Li2CdSiS4 (No. 82), -2% uniaxial strain along [001] / HSE06@PBE / computed Eg^dir: 4.329 eV; vs expt.: unstrained Li2CdSiS4 (orthorhombic, Pmn21): band gap 3.76 eV
Mg2CdZnO4 (No. 156), +4.5% shear strain between [1-100] and [0001] / RPBE / computed Eg^dir: 1.104 eV
Y2NBr3 (Ibam) / GGA-PBEsol / computed Eg^dir: 2.848 eV
ordered Mg0.25Zn0.75O (No. 25), -1.6% uniaxial strain along [100] / r2SCAN meta-GGA / computed Eg^dir: 1.677 eV; vs expt.: Mg0.25Zn0.75O (alloy, wurtzite, P63mc): band gap 3.8 eV (film, 300 K, optical absorption)